At the PET-OMat-S (machine-learned potential) level, MgCu2Zn3Si2 in P3m1 shows a volume per atom of 15.6 A^3/atom.
According to PET-OMAD-S (machine-learned potential), MgSn$_{2}$ZnTe$_{4}$ in Pmm2, No. 25 has a volume per atom of 34.2 A^3/atom.
At the MACE-MPA-0 (machine-learned potential) level, In4BiAs2Sb in C2 shows a volume per atom of 33.9 A^3/atom.
According to r2SCAN, CdS in P3m1 has a volume per atom of 25.4 A^3/atom. In the lab, CdS (F-43m) shows a volume of 24.81 Å³/atom (diffraction).